First-principles data

compound & symmetry & case & expt. & theory & remark & average volume per atom [A^3/atom] \\
\hline
Ga$_2$AuFe & Pmma & - & - & DFT-r2SCAN & doubtful & 15.5 \\
Li$_2$RbTlSe$_2$ & P4mm & - & - & DFT-PBEsol & - & 24.9 \\
GaMgYLa & P4mm & - & - & PET-OMat-S (machine-learned potential) & - & 27.0 \\
Pt$_2$Nb & Immm & - & volume 15.60 Å³/atom (diffraction) & SevenNet-0 (machine-learned potential) & - & 16.3 \\
Ce2O3 & P-3m1 & - & Ce2O3 (P321): volume 15.80 Å³/atom (diffraction) & DFT-PBEsol & - & 14.8 \\
ordered Ta$_{0.5}$Nb$_{0.5}$Au$_3$Zn$_2$ & P4/mmm & superlattice, 1/1 stacking & - & DFT-r2SCAN & - & 16.3 \\
Cd3SSeTe4Zn3 & #1 & 2/2 superlattice & - & DFT-r2SCAN & - & 29.0 \\
Ru$_2$ZrSiGe & P4/mmm & superlattice, 1/1 stacking & - & DFT-HSE06 & - & 15.9 \\
Al$_3$CuTiSc & P$\bar{6}$m2 & superlattice, 2/2 stacking & - & MACE-MPA-0 (machine-learned potential) & - & 16.4 \\
ordered K$_{0.5}$Na$_{0.5}$YbSe$_2$ & P$\bar{6}$m2 & superlattice, 1/1 stacking & - & DFT-HSE06 & - & 26.6 \\
AgRh$_2$ & P$\bar{3}$m1 & - & - & DFT-HSE06 & - & 14.8 \\
Ir$_3$Co$_3$Ti$_2$ & R$\bar{3}$m & superlattice, 1/1 stacking & - & SevenNet-l3i5 (machine-learned potential) & - & 13.4 \\
full-Heusler AlCo$_2$Fe & - & - & - & DFT-r2SCAN & - & 11.3 \\
Pt$_2$NbTiSi$_2$ & P2$_1$/c & superlattice, 2/2 stacking & - & PET-OMat-S (machine-learned potential) & - & 15.2 \\
Ag$_2$BaGe$_2$ & I4/mmm & - & volume 22.42 Å³/atom (diffraction) & PET-MAD-S 1.6 (machine-learned potential) & - & 22.8 \\
MoPdNi2Ge2 & P4mm & - & - & DFT-PBEsol & - & 13.4 \\